InGa$_3$Se$_2$S$_2$ (P3m1, trigonal), under uniaxial strain of -1% in the [11-20] direction by PBE+D3(BJ) -> average volume per atom 24.1 Å3/atom
CdAl$_2$S$_4$ (I-4, tetragonal) by PET-MAD-S 1.6 (machine-learned potential) -> average volume per atom 22.7 Å3/atom; vs observed: volume 22.82 Å³/atom (diffraction)
K$_6$Si$_2$O$_7$ (P2$_1$/c, monoclinic), at p = 4 GPa by r2SCAN -> average volume per atom 15.8 Å3/atom; vs observed: K6Si2O7 (P21/c) at ambient pressure: volume 17.05 Å³/atom (diffraction)
CsNi$_3$Sn$_3$ (Pmmn, orthorhombic) by PBE -> average volume per atom 21.1 Å3/atom